Calculations on Ag2CdSiS3Te (Cm, no. 8) with rev-vdW-DF2 yield an average electron effective mass of 0.14 m_0.
With PET-OMAD-S (machine-learned potential), we obtain for Ba2TiTaO6 (Fm-3m) a polycrystalline longitudinal elastic wave velocity vl of 6.367 km s⁻¹, a speed of sound (shear waves, polycrystal) of 3.707 km s⁻¹ and a Debye temperature from elastic constants of 519.4 K.
As measured, unstrained InTaO4 (P2/c) has a highest zone-centre phonon of 829 cm⁻¹ (powder, Raman scattering). Calculations on monoclinic indium tantalate ((001) in-plane biaxial strain of +1%) with HSE12s (remark: without LO-TO splitting) yield an ω_max(Γ) of 840 cm^-1.
With WC, we obtain for NaCaCdSb (F-43m) (on the lattice of NaCaCdBi) a calculated VBM–CBM gap of 0.24 eV.
With LDA+U, we obtain for Mg2CdZnTe4 (P-4m2, no. 115) ((110) in-plane biaxial strain of +3%) a minimum optical phonon frequency ω_min at the Γ point (imaginary modes negative) of 32.12 cm^-1.
With DFT-r2SCAN, we obtain for CaCuPtSi2 (I-4m2) an a of 4.113 Å, a c lattice constant of 9.892 Å, a calculated density of 7.043 g/cm3, a nearest-neighbor distance averaged over all atoms of 2.553 Å, a shortest Si–neighbor distance in the first coordination shell of 2.390 Å and a maximum distance from Si to its first-shell neighbors of 2.421 Å.
With r²SCAN+D3(BJ), we obtain for NbSe3S8 (C2, no. 5) a D(E) averaged from about 0.4 eV below to about 0.4 eV above EF of 0.447 states/eV per atom and a maximum phonon frequency at Γ (simulation cell) of 401.8 cm^-1.
Calculations on Sr2WCO6 (P-1, no. 2) with vdW-DF-cx (remark: doubtful) yield an average electron effective mass of 0.36 m_0.
With DFT-PBEsol, we obtain for strontium orthogermanate (I4/mmm, no. 139) (+2% (001) biaxial strain, out-of-plane dimension fixed) a strain energy of 8.069 meV per atom and a half-trace of the in-plane stress tensor (compression negative) of 5.075 GPa.
Calculations on Lu2S (P4/nmm, no. 129) with MACE-MPA-0 (machine-learned potential) yield a cell volume per atom of 23.5 Å3/atom.
With DFT-r2SCAN, we obtain for HfTiAsP (P63mc, no. 186) a cell volume per atom of 17.5 Å3/atom.
Calculations on Cu2InGaSe4 (I-42m, no. 121) with PET-OMat-S (machine-learned potential) yield a cell volume per atom of 23.9 Å3/atom.